Experimentally, Na3TaF8 (C2/c) at ambient pressure has a volume of 12.42 Å³/atom (diffraction). With PET-OMat-S+D3(BJ) (machine-learned potential), we obtain for Na3TaF8 (C2/c) (8 GPa) an average volume per atom of 11 Å3/atom.
Calculations on Mg4ZnHgAs4 (P3m1) ([0001] axis strained uniaxially by -4.5%) with PET-MAD-S 1.6+D3(BJ) (machine-learned potential) yield an average volume per atom of 20 Å3/atom.
Calculations on HfSn2PtSe8 (P3m1) with rev-vdW-DF2 yield an average volume per atom of 25 Å3/atom.
With HSE, we obtain for CePt4In (F-43m) ((001)-plane biaxial strain: +2%) an average volume per atom of 18 Å3/atom.
Calculations on Cs2CaClI3 (Immm) with r2SCAN0 yield an average volume per atom of 46 Å3/atom.
Experimentally, unstrained Ni2Si (Pnma) has a volume of 10.92 Å³/atom (diffraction). Calculations on Ni2Si (Pnma) ((100)-plane biaxial strain: -1.5%) with PET-MAD-S 1.6 (machine-learned potential) yield an average volume per atom of 10 Å3/atom.
As measured, unstrained GaN (P63mc) has a volume of 11.52 Å³/atom (diffraction). With N12, we obtain for B1 GaN ((110)-plane biaxial strain: -1.5%) an average volume per atom of 9 Å3/atom.
Calculations on Zr2NiGa3 (R-3m) with r²SCAN yield an average volume per atom of 16 Å3/atom.
With revTPSS, we obtain for Pd3Sb (Pm-3m) an average volume per atom of 16 Å3/atom.
With GGA-PBEsol, we obtain for NbMoSi3C5 (R3m) an average volume per atom of 12 Å3/atom.
Calculations on RuNi3Ge2Si2 (Amm2) with GGA-PBEsol yield an average volume per atom of 12 Å3/atom.
With r²SCAN, we obtain for Sn2Ge5Te7 (R-3m) ([0001] axis strained uniaxially by +2%) an average volume per atom of 28 Å3/atom.